Calculated properties

WPt (P4/mmm) | DFT-PBE | lattice parameter a 2.739 Å | cell parameter along the c axis 4.149 Å | D_calc 20.22 g/cm³ | nearest-neighbor distance averaged over all atoms 2.739 Å | shortest interatomic contact 2.739 Å
CuTe2Cl (P21/c) | PBE+D3(BJ) | lattice parameter a 8.202 Å | b 4.794 Å | cell parameter along the c axis 11.98 Å | D_calc 5.659 g/cm³ | nearest-neighbor distance averaged over all atoms 2.440 Å | conventional unit-cell parameter β 118.1 degrees; vs observed: a = 8.207, b = 4.935, c = 15.279 Å (X-ray diffraction, on the paper's own axes)
hexagonal Gd2O3, Gd-site Y, 1 out of 12 | DFT-PBEsol | lattice parameter a 3.697 Å | cell parameter along the c axis 5.831 Å | mean distance between the dopant and its 7 nearest neighbours 2.365 Å | ΔV/V (per-atom volumes) -0.366 %
Ge3SSeTe (Cm), Se-site Sb, 1 out of 4 | DFT-PBE | lattice parameter a 7.455 Å | b 3.985 Å | cell parameter along the c axis 9.832 Å | mean distance between the dopant and its 3 nearest neighbours 2.769 Å | ΔV/V (per-atom volumes) 0.289 %
TiGe3Si2N8 (Pm) | DFT-PBEsol | lattice parameter a 7.912 Å | b 3.038 Å | cell parameter along the c axis 7.924 Å
In2SeS, sheet | DFT-PBE | lattice parameter a 3.988 Å | nearest-neighbor distance averaged over all atoms 2.611 Å | vertical distance between the top and bottom atoms 5.274 Å | average distance between S and its 3 nearest neighbours 2.567 Å
ε-W2C | DFT-PBE | lattice parameter a 5.241 Å | cell parameter along the c axis 4.774 Å; vs observed: a = 5.184, c = 4.721 Å (ε-Fe2N type, powder, quenched from 2370-2670 K, neutron diffraction)
Ge2Si3 (C2/m) | DFT-PBEsol | lattice parameter a 12.97 Å | b 3.920 Å | cell parameter along the c axis 9.576 Å